Calculated properties

crystal; space group; system; method; volume [Å³ per atom]; experiment
NiPrBaO4; Amm2; -; r²SCAN; 13.6; -
Am2NiLaO6; P2/m; -; r²SCAN; 13.6; -
TlI3; Pmma; -; r2SCAN+rVV10; 40.6; -
LiPOF4; C2/c; -; HSE; 11.4; -
Ag2HgS2; Pnnm; -; r2SCAN+D4; 22.8; Ag2HgS2 (P21/c): volume 20.34 Å³/atom (diffraction)
SrSm2O4; Pnma; -; HSE; 15.5; -
Hg7O6Cl2; P-1; -; r2SCAN+D4; 18.8; -
strontium magnesium fluoride; Cmcm; -; PBE0; 13.8; SrMgF4 (P21): volume 13.20 Å³/atom (150 K, diffraction)
Os2BaP2; I4/mmm; -; r2SCAN+rVV10; 19.9; -
MgCuKS2; I-4m2; -; r²SCAN; 21.2; -
GaTlO2; P41212; -; r²SCAN; 16.4; -
Al3Li3Se4S2; Pna21; -; r2SCANh; 22.0; -
fluorite protactinium dioxide; -; -; r²SCAN; 13.4; volume 14.00 Å³/atom (diffraction)
AuPbF8; P1; no spin; r²SCAN; 15.6; -
Hf2RhAuSn2; P-4m2; -; r²SCAN; 21.4; -
Mn2CrO6; Cm; -; r2SCAN+U; 9.8; -